Calculations on the (101) surface of C16 Zr2Ni in I4/mcm (8.0 Å film) with LDA yield a vacuum work function of 3.78 eV. Calculations on monoclinic Ni<sub>2</sub>Pt in P2/m, no. 10 with GGA-PBEsol yield a volume per atom of 12.1 Å³/atom. Calculations on the (010) surface of WGeSi in Cmmm (12.0 Å film) with GGA-PBEsol yield a surface energy of 2.09 J/m2. With PBEsol+D3, we obtain for monoclinic BaGa<sub>4</sub>Se<sub>7</sub> in Pc, no. 7 a computed largest eigenvalue gap in the neighborhood of the Fermi level of 1.632 eV and a computed gap between the highest occupied and lowest unoccupied levels of 1.632 eV. As measured, BaGa4Se7 (Pc) has a band gap of 2.64 eV. Calculations on neutral antisite scandium on the cadmium sublattice (ScCd) in rhombohedral Al<sub>2</sub>CdMgSc<sub>4</sub> in R-3m, no. 166 (32-atom supercell) with LDA yield a density of states N(E) averaged over approximately E<sub>F</sub> ± 0.4 eV of 0.851 states/eV per atom. Calculations on the rhombohedral BiKS<sub>2</sub> (11-20) surface in R-3m, no. 166 (10.2 Å thin film) with HSE06@PBE yield a computed E<sub>g</sub>^dir of 1.837 eV. As measured, bulk BiKS2 (alloy, Fm-3m) has a band gap of 1.23 eV (diffuse reflectance). With GGA-PBE, we obtain for Hg substituting for Al (next to 4 As) in Ga3Al3P2As4 in Cm (16.7% Hg) a lattice parameter along the a axis of 13.37 Å, a unit-cell parameter b of 3.985 Å, a c-axis length of 11.49 Å, an average bond length at the dopant site (4 nearest neighbors) of 2.628 Å and a ΔV/V (per-atom volumes) of 1.712 %. Calculations on a 2D form of orthorhombic BrGe<sub>2</sub>P in Pmn2<sub>1</sub>, no. 31 (1L) with r²SCAN yield an electron affinity (EA) of 4.25 eV. With GGA-PBEsol, we obtain for the (11-20) surface of RuNiAl4 in R-3m (6.1 Å film) a computed electronic band gap of 0.00 eV. With HSE, we obtain for the epsilon-FeSi (0 0 1) surface (8.8 Å thin film) a maximum spin magnetic moment on a single atom of 2.764 μ_B. With CHGNet 0.3.0 (machine-learned potential), we obtain for cubic ordered Si<sub>0.75</sub>Ge<sub>0.25</sub>C in P-43m, no. 215 a G<sub>VRH</sub> of 49.36 GPa, an E<sub>Hill</sub> of 135.1 GPa, an E<sub>mix</sub> (ref. SiC and GeC, both F-43m) of -16.25 meV/atom, a Poisson's ratio (Voigt–Reuss–Hill average) of 0.369, a calculated Vickers hardness (empirical relation) of 7.453 GPa and a longitudinal sound velocity v<sub>l</sub> (polycrystalline) of 7.784 km/s. Calculations on the orthorhombic CuPt<sub>3</sub> (1 1 0) surface in Pmmm, no. 47 (6.8 Å thin film) with GGA-PBE yield a computed electronic band gap of 0.00 eV. Calculations on CrB-type SiZr with WC (remark: doubtful: it includes the strain energy of another functional's geometry) yield a ΔE<sub>f</sub> of -1.00 eV per atom. In experiments on SiZr (phase not stated), the formation enthalpy is -35.4 kcal/mol (298 K). Calculations on oxygen-site phosphorus (PO) in tetragonal HfO<sub>4</sub>Zn<sub>2</sub> in I4<sub>1</sub>/amd, no. 141 (1 out of 16) with PW91 (remark: doubtful) yield a total spin magnetic moment of the cell of 0.333 μ_B and a maximum spin magnetic moment on a single atom of 0.080 μ_B. Calculations on the rhombohedral ordered CdS<sub>0.5</sub>Se<sub>0.5</sub> (11-20) surface in R-3m, no. 166 (4.0 Å thin film) with PW91 yield an electron affinity (EA) of 4.10 eV. Calculations on the (11-20) surface of NaBiF4 in R-3m (6.2 Å film) with SevenNet-0 (machine-learned potential) yield a surface energy of 0.33 J/m2. Calculations on rhombohedral MoO<sub>6</sub>V<sub>3</sub> in R3, no. 146 with GGA-PBEsol yield a magnetization M of 0.31 μ_B/atom. Calculations on monoclinic GeO<sub>3</sub>Pb in C2/m, no. 12 with LDA yield a hole effective mass (harmonic mean over directions) of 0.573 m₀. Calculations on oxygen-site arsenic (AsO) (next to 2 Rh and 1 Ru) in monoclinic O<sub>4</sub>RhRu in P2<sub>1</sub>/c, no. 14 (As doping level: 6.25%) with GGA-PBE yield a density of states N(E) averaged over approximately E<sub>F</sub> ± 0.4 eV of 0.582 states/eV per atom. Calculations on tetragonal AgAl<sub>2</sub>Co in P4/mmm, no. 123 with GGA-PBEsol yield a magnetization M of 0.13 μ_B/atom. Calculations on aluminum-site lead (PbAl) (site 5 of 6) in trigonal Al<sub>6</sub>As<sub>5</sub>P in P3m1, no. 156 (1 out of 18) with GGA-PBEsol yield a lattice parameter along the a axis of 4.019 Å, a c-axis length of 19.72 Å, an average bond length at the dopant site (4 nearest neighbors) of 2.750 Å and a ΔV/V (per-atom volumes) of 2.189 %. Calculations on orthorhombic AsCd in Pbca, no. 61 with MACE-MPA-0 (machine-learned potential) yield a volume per atom of 25.1 Å³/atom. Calculations on the fcc Co (1 1 1) surface (12.2 Å thin film) with optB88-vdW yield a density of states N(E) averaged over approximately E<sub>F</sub> ± 0.2 eV of 1.004 states/eV per atom, a spin polarization around the Fermi energy of -69.44 % and a maximum spin magnetic moment on a single atom of 1.693 μ_B. With GGA-PBEsol, we obtain for the orthorhombic ordered BaSi<sub>1.5</sub>Ge<sub>0.5</sub> (0 1 0) surface in Imm2, no. 44 (4.7 Å thin film) a surface energy of 0.75 J/m2.